Calculated properties

monoclinic ClF (P2₁/c, monoclinic) (external pressure of 6 GPa) was studied in LDA, where its mean atomic volume equals 13 Å3/atom.
Within PET-OMat-S (machine-learned potential), TaWV4 (Cmmm) is found to have a mean atomic volume of 15 Å3/atom.
Within r2SCAN, rhombohedral InGaAl₂N₄ (R3m, rhombohedral) ((0001) in-plane biaxial strain of -1.2%) is found to have a mean atomic volume of 12 Å3/atom.
hexagonal Tl₃CO₃F (P6₃/m, hexagonal) was studied in PBEsol, where its mean atomic volume equals 18 Å3/atom. Measurements on Tl3CO3F (P21/m) find a volume of 18.27 Å³/atom (diffraction).
Within HSE06, tetragonal Cd₄SnS₅ (I4/mmm, tetragonal) (external pressure of 0.5 GPa) is found to have a mean atomic volume of 21 Å3/atom.
Within r2SCAN, Sc3Ru2Al (P4/mmm) is found to have a mean atomic volume of 17 Å3/atom.
Within vdW-DF, tetragonal AgAl₇ (P4/mmm, tetragonal) is found to have a mean atomic volume of 17 Å3/atom.
TiGe (P4/mmm) was studied in LDA, where its mean atomic volume equals 15 Å3/atom.